With r²SCAN, we obtain for the (101) surface of HfTi2Al4 in I4/mmm (8.3 Å film) a γ_surf of 1.84 J/m².
Calculations on chalcopyrite MgSiP2 in I-42d with HSE06 yield a theoretical largest spacing between adjacent energy levels near the Fermi level of 1.987 eV and a theoretical HOMO-LUMO energy gap ΔE_HL of 1.987 eV. When MgSiP2 (I-42d) is measured, the band gap is 2.34 eV (chalcopyrite, UV-vis-NIR transmittance).
With HSE06, we obtain for a Sb dopant on a Te site (site 4 of 6) in Zn7SeTe6 in R3m (1 out of 18) a theoretical HOMO-LUMO energy gap ΔE_HL of 0.000 eV.
With r2SCAN+rVV10, we obtain for a neutral O interstitial in Ta2CoAl3 in P63/mmc (36-atom cell) a density of states N(E) averaged over approximately E_F ± 0.4 eV of 0.602 states/eV per atom.
Calculations on a neutral vacant Nb site (site 3 of 3) in RuNb7 in I4/mmm (32-atom cell, Nb-rich growth conditions) with HSE06 (remark: doubtful: it includes the strain energy of another functional's geometry) yield a formation enthalpy of 3.78 eV.
Calculations on a neutral Al-on-Sb antisite (site 2 of 4) in In2AlAsSb2 in P3m1 (36-atom cell, from the pure elements) with SCAN+rVV10 (remark: doubtful: it includes the strain energy of another functional's geometry) yield a formation enthalpy of 1.49 eV.
Calculations on an As dopant on a Mo site in MoP2 (molybdenum diphosphide) in Cmc2_1 (x_As = 25%) with HSE06 yield a density of states N(E) averaged over approximately E_F ± 0.4 eV of 0.211 states/eV per atom.
Calculations on Pb substituting for Ga in Ti2ZnGa in P4/mmm (1 in 8) with PBEsol yield a density of states N(E) averaged over approximately E_F ± 0.4 eV of 0.862 states/eV per atom.
With r²SCAN, we obtain for a neutral vacant P site (site 2 of 4) in GaCu4P10 in R3m (30 atoms per supercell) a density of states N(E) averaged over approximately E_F ± 0.4 eV of 0.232 states/eV per atom.
With r2SCAN+D3(BJ), we obtain for Sb4As2Te3S in Cm a density of states N(E) averaged over approximately E_F ± 0.4 eV of 0.110 states/eV per atom and an energy relative to the composition-weighted average of Sb2AsS2 and Sb2AsTe2 in their C2/m forms of 10.74 meV per atom.
Calculations on a sheet of InSbSSe2 in P3m1 (1 layer) with PET-OMat-S+D3(BJ) (machine-learned potential) yield a heat of formation of -0.38 eV per atom.
With PBEsol+D3(BJ), we obtain for AlZn2NO2 in Cmc2_1 a hole effective mass (harmonic mean over directions) of 0.917 mₑ.